Calculated properties

Within r²SCAN, tetragonal Zr-Ni-Li-Ag compound Zr₄Ni₄LiAg [P4/mbm] is found to have a D(E) averaged from about 0.4 eV below to about 0.4 eV above EF of 0.735 states/eV per atom and a total-energy difference E − E(ordered P4/m) of 4.578 meV atom⁻¹. Within LDA, trigonal TiNb₃S₈ (titanium niobium sulfide) [P3̄m1] (-1% biaxial strain in the (0001) plane) is found to have a D(E) averaged from about 0.4 eV below to about 0.4 eV above EF of 0.496 states/eV per atom. Within PBEsol, orthorhombic ZrNbNi₂Ge₂ (zirconium niobium nickel germanide) [Pmn2₁] is found to have a D(E) averaged from about 0.4 eV below to about 0.4 eV above EF of 0.558 states/eV per atom. NbW3SSe7 [P3m1] was studied in HSE12s, where its D(E) averaged from about 0.4 eV below to about 0.4 eV above EF equals 0.182 states/eV per atom. Within r²SCAN, orthorhombic Ti₃TaCo₄Si₄ (titanium tantalum cobalt silicide) [Pmm2] is found to have a D(E) averaged from about 0.4 eV below to about 0.4 eV above EF of 0.767 states/eV per atom. Within LDA, trigonal Sn₂As₂Te₅ [P3m1] (P3m1 order with 36% unlike pairs) is found to have a D(E) averaged from about 0.4 eV below to about 0.4 eV above EF of 0.203 states/eV per atom. WN [P63mc] (+1.6% biaxial strain in the (0001) plane, other dimensions held) was studied in PBEsol, where its D(E) averaged from about 0.4 eV below to about 0.4 eV above EF equals 0.392 states/eV per atom and its avg. in-plane stress (+ = tension) equals 12.08 GPa. cubic Zr₃As₄ (zirconium arsenide) [I4̄3d] (-1.6% uniaxial strain along [001]) was studied in r²SCAN, where its D(E) averaged from about 0.4 eV below to about 0.4 eV above EF equals 0.212 states/eV per atom, its strain energy equals 2.859 meV atom⁻¹ and its uniaxial stress (tension positive) equals -2.937 GPa. Within HSE06, tetragonal Cr-Pt-Zn compound CrPt₁₂Zn₃ [P4/mmm] (-0.5% biaxial strain in the (001) plane) is found to have a D(E) averaged from about 0.4 eV below to about 0.4 eV above EF of 0.594 states/eV per atom, a spin polarization near the Fermi level of 4.65 %, a highest spin moment of any atom of 3.102 μ_B, a strain energy of 0.517 meV atom⁻¹ and an avg. in-plane stress (+ = tension) of -1.369 GPa. Within rMS-RPBEl, PdNi6Co3Sn2 [P-3m1] is found to have a D(E) averaged from about 0.4 eV below to about 0.4 eV above EF of 0.807 states/eV per atom, a spin polarization near the Fermi level of -39.21 % and a highest spin moment of any atom of 1.980 μ_B. cubic Co₂AgS₄ (cobalt silver sulfide) [Fd3̄m] was studied in TM, where its D(E) averaged from about 0.4 eV below to about 0.4 eV above EF equals 0.507 states/eV per atom. trigonal Hf₂NiCu₃AlGa [P3m1] (+0.75% biaxial strain in the (0001) plane) was studied in OFR2, where its D(E) averaged from about 0.4 eV below to about 0.4 eV above EF equals 0.419 states/eV per atom. Within LDA, tetragonal BaTa₄C₆ (barium tantalum carbide) [P4/mmm] (+2% uniaxial strain along [110]) is found to have a D(E) averaged from about 0.4 eV below to about 0.4 eV above EF of 0.535 states/eV per atom. trigonal MoReS₄ (molybdenum rhenium sulfide) [P3̄m1] was studied in LDA, where its D(E) averaged from about 0.4 eV below to about 0.4 eV above EF equals 0.563 states/eV per atom. Within BEEF-vdW, orthorhombic Zr-Bi compound ZrBi₂ [Pnma] is found to have a D(E) averaged from about 0.4 eV below to about 0.4 eV above EF of 0.391 states/eV per atom. Experimentally, ScCo2Sn (Fm-3m) has an ordered moment of 0.55 μB (for Co, magnetization at 5 K). cubic Sc-Co-Sn compound ScCo₂Sn [Pm3̄m] was studied in PBEsol, where its D(E) averaged from about 0.4 eV below to about 0.4 eV above EF equals 0.585 states/eV per atom, its spin polarization near the Fermi level equals 13.50 %, its highest spin moment of any atom equals 0.704 μ_B, its MAE (positive for easy axis) equals 0.000 meV atom⁻¹, its magnetocrystalline anisotropy constant K (K > 0 for an easy axis) equals 0.000 MJ/m³ and its orbital part of the moment on the most strongly magnetic element equals 0.034 μ_B. Within HSE06, monoclinic Nb₂WReS₈ (niobium tungsten rhenium sulfide) [Pm] is found to have a D(E) averaged from about 0.4 eV below to about 0.4 eV above EF of 0.199 states/eV per atom. rhombohedral OsP₆O₁₂ [R3̄] was studied in r2SCAN+D3(BJ), where its D(E) averaged from about 0.4 eV below to about 0.4 eV above EF equals 0.263 states/eV per atom, its spin polarization near the Fermi level equals 51.46 % and its highest spin moment of any atom equals 2.068 μ_B. tetragonal Sc₄Mn₄PbSi₃ (scandium manganese lead silicide) [I4mm] (spins alternating (101) planes) was studied in rMS-RPBEl, where its D(E) averaged from about 0.4 eV below to about 0.4 eV above EF equals 0.713 states/eV per atom and its highest spin moment of any atom equals 1.785 μ_B. Cu2CdGeS4 [Ama2] was studied in MGGAC, where its D(E) averaged from about 0.4 eV below to about 0.4 eV above EF equals 0.376 states/eV per atom. Ti4CoNi3 [Fmm2] (on the lattice of Mn4CoNi3) was studied in r²SCAN, where its D(E) averaged from about 0.4 eV below to about 0.4 eV above EF equals 0.910 states/eV per atom. Within rVV10, orthorhombic NbW₃S₄Se₄ [Imm2] is found to have a D(E) averaged from about 0.4 eV below to about 0.4 eV above EF of 0.337 states/eV per atom. Within LDA, trigonal Nb₂CN [P3̄m1] is found to have a D(E) averaged from about 0.4 eV below to about 0.4 eV above EF of 0.405 states/eV per atom. monoclinic Cu₂MgSnS₃Se [Cc] (on the lattice of Cu2CdSnS3Se) was studied in PBEsol, where its D(E) averaged from about 0.4 eV below to about 0.4 eV above EF equals 0.351 states/eV per atom.